Computed values

Ti$_4$CrNi$_3$ (P4/mmm) by PET-OMat-S (machine-learned potential) → volume 13.6 Å³/atom
Re$_3$VS$_4$Te$_4$ (R3m) by MACE-MPA-0 (machine-learned potential) → volume 22.0 Å³/atom
TaTiAl$_{10}$ (R$\bar{3}$) by r2SCAN → volume 15.9 Å³/atom
Ti3VCr2N2 (P-3m1) by PET-OMat-S (machine-learned potential) → volume 12.2 Å³/atom
CsLaCdTe$_3$ (Cmcm) by HSE06 → volume 41.2 Å³/atom [expt.: volume 39.28 Å³/atom (293 K, diffraction)]
Bi$_2$GaSbTe$_6$ (Pm), Pm order with 50% unlike pairs by rVV10 → volume 34.1 Å³/atom
antifluorite K$_2$ReCl$_6$ (Fm$\bar{3}$m) by MACE-MPA-0 (machine-learned potential) (remark: not the ground state) → volume 29.1 Å³/atom [expt.: volume 26.64 Å³/atom (diffraction)]
CeIr$_3$B (Pm$\bar{3}$m) by MACE-MPA-0 (machine-learned potential) → volume 15.5 Å³/atom